Computed values

| Compound | Space group | Theory | Result | experiment |
|---|---|---|---|---|
| K3AuSe2 | R-3c | HSE06 | mean atomic volume 35.6 Å³ per atom | volume 34.49 Å³/atom (diffraction) |
| CeCdF6 | P42/m | r²SCAN+rVV10 | ρ 5.64 g/cm3; energy relative to the most stable decomposition products 5 meV per atom; E_coh per atom 4.82 eV per atom | - |
| Na5Ag2F8 | Cmmm | r2SCAN | ρ 3.95 g/cm3; energy relative to the most stable decomposition products 21 meV per atom; E_coh per atom 3.59 eV per atom; density of states at the Fermi level 0.05 per eV per atom | - |
| Sc2MgGaSi | Pmc21 | r2SCAN | net magnetization 0.00 μB/atom | - |
| Lu2HfSe4S | C2/m | r²SCAN+rVV10 | ρ 7.08 g/cm3; energy relative to the most stable decomposition products 44 meV per atom; E_coh per atom 5.61 eV per atom | - |
| LiTl2VBr6 | C2/m | r²SCAN+rVV10 | ρ 5.59 g/cm3; energy relative to the most stable decomposition products 2 meV per atom; E_coh per atom 3.22 eV per atom | - |
| lead sulfide | Cmcm | r²SCAN+rVV10 | layer exfoliation energy 28.9 meV/Å² | - |
| Rb2LiScSb2 | P-4m2 | HSE06 with spin-orbit coupling | difference between the direct and fundamental band gaps (HSE06+SOC) 0.30 eV; HSE06 band gap reduction due to spin-orbit coupling 0.11 eV | - |